{"formula": "211 MAX phase Ti₂AlC", "xc": "rVV10", "cell parameter a [angstrom]": 3.075, "lattice parameter c [angstrom]": 13.725, "observed": "a = 3.06, c = 13.62 Å (H phase, Cr2AlC type)"}
{"formula": "WAl₄", "sg": "Cm", "xc": "optB86b-vdW", "cell parameter a [angstrom]": 5.265, "b-axis lattice constant [angstrom]": 17.770, "lattice parameter c [angstrom]": 5.227, "β [degrees]": 100.02}
{"formula": "AgAlTe2", "sg": "I-42d", "xc": "r²SCAN+D4", "cell parameter a [angstrom]": 6.348, "lattice parameter c [angstrom]": 12.042, "observed": "a = 6.309, c = 11.85 Å (chalcopyrite, 298 K)"}
{"formula": "KBOC", "sg": "R3m", "xc": "RPBE", "cell parameter a [angstrom]": 10.272, "lattice parameter c [angstrom]": 9.284, "observed": "a = 10.075, c = 8.864 Å (296 K, diffraction)"}
{"formula": "hcp thallium metal", "xc": "PBE", "cell parameter a [angstrom]": 3.587, "lattice parameter c [angstrom]": 5.633, "observed": "a = 3.45, c = 5.52 Å (α, hexagonal)"}
{"formula": "HoPO4", "sg": "I41/amd", "xc": "SCAN", "cell parameter a [angstrom]": 6.835, "lattice parameter c [angstrom]": 5.982, "observed": "a = 6.882, c = 6.025 Å (tetragonal)"}
{"formula": "chromium(II) orthosilicate", "sg": "Fddd", "xc": "rev-vdW-DF2", "cell parameter a [angstrom]": 5.737, "b-axis lattice constant [angstrom]": 9.618, "lattice parameter c [angstrom]": 11.027, "observed": "a = 5.701, b = 9.585, c = 11.165 Å (diffraction, on the paper's own axes)"}
{"formula": "CsCl-type LuPd", "sg": "Pm3̄m", "xc": "r²SCAN0", "cell parameter a [angstrom]": 3.424, "observed": "a = 3.415 Å (CsCl type)"}
{"formula": "Fe₃Al₂Si₄", "sg": "Cmcm", "xc": "optB86b-vdW", "cell parameter a [angstrom]": 3.641, "b-axis lattice constant [angstrom]": 12.181, "lattice parameter c [angstrom]": 10.048, "observed": "a = 3.669, b = 12.385, c = 10.147 Å (293 K, diffraction, on the paper's own axes)"}
{"formula": "C14 TiCr2", "sg": "P63/mmc", "xc": "SCAN", "cell parameter a [angstrom]": 4.840, "lattice parameter c [angstrom]": 7.766, "observed": "a = 4.921, c = 7.984 Å (MgZn2 type, high-temperature modification)"}
{"formula": "anatase titania", "xc": "SCAN", "cell parameter a [angstrom]": 3.776, "lattice parameter c [angstrom]": 9.536, "observed": "a = 3.78, c = 9.49 Å (anatase)"}
{"formula": "otavite (cadmium carbonate)", "xc": "revPBE+D3", "cell parameter a [angstrom]": 5.013, "lattice parameter c [angstrom]": 16.309, "observed": "a = 4.923, c = 16.287 Å (calcite type)"}
{"formula": "chromite (FeCr₂O₄)", "xc": "revPBE", "cell parameter a [angstrom]": 8.453, "observed": "a = 8.376 Å (spinel)"}
{"formula": "bowieite (rhodium sesquisulfide)", "xc": "PBE0", "cell parameter a [angstrom]": 8.450, "b-axis lattice constant [angstrom]": 5.971, "lattice parameter c [angstrom]": 6.134, "observed": "a = 8.462, b = 5.985, c = 6.138 Å (diffraction, on the paper's own axes)"}
{"formula": "farringtonite Mg3(PO4)2", "sg": "P21/c", "xc": "LAK", "cell parameter a [angstrom]": 5.074, "b-axis lattice constant [angstrom]": 8.191, "lattice parameter c [angstrom]": 8.834, "β [degrees]": 120.91, "observed": "a = 5.077, b = 8.231, c = 8.833 Å (monoclinic alpha phase, powder XRD, on the paper's own axes)"}
{"formula": "CsCeCdSe₃", "sg": "Cmcm", "xc": "LDA", "cell parameter a [angstrom]": 4.295, "b-axis lattice constant [angstrom]": 15.381, "lattice parameter c [angstrom]": 11.073, "observed": "a = 4.388, b = 15.758, c = 11.424 Å (153 K, diffraction, on the paper's own axes)"}
{"formula": "cubic tantalum monocarbide", "xc": "r2SCAN", "cell parameter a [angstrom]": 4.465, "observed": "a = 4.445 Å (X-ray diffraction)"}
{"formula": "7M-calcium pyrotantalate", "xc": "B3LYP", "cell parameter a [angstrom]": 12.817, "b-axis lattice constant [angstrom]": 7.445, "lattice parameter c [angstrom]": 42.906, "β [degrees]": 95.72}
{"formula": "fluorite-type titanium dihydride", "xc": "optB88-vdW", "cell parameter a [angstrom]": 4.419, "observed": "a = 4.475 Å (cubic, 300 K)"}
{"formula": "C15 YFe₂", "xc": "r²SCAN+rVV10", "cell parameter a [angstrom]": 7.326, "observed": "a = 7.37 Å (C15)"}
{"formula": "Heusler Ru2TiSn", "sg": "Fm-3m", "xc": "HSE06+D3", "cell parameter a [angstrom]": 6.144}
{"formula": "MgCu2-type HfMo₂", "xc": "revPBE+D3", "cell parameter a [angstrom]": 7.475, "observed": "a = 7.56 Å (C15 Cu2Mg type)"}
{"formula": "LiBa₄Ga₅Se₁₂", "sg": "P4̄2₁c", "xc": "optB88-vdW", "cell parameter a [angstrom]": 13.742, "lattice parameter c [angstrom]": 6.561, "observed": "a = 13.591, c = 6.515 Å (93 K, diffraction)"}
{"formula": "B20 PtAl", "sg": "P2₁3", "xc": "LDA", "cell parameter a [angstrom]": 4.834, "observed": "a = 4.863 Å (FeSi type, powder XRD with LaB6 standard)"}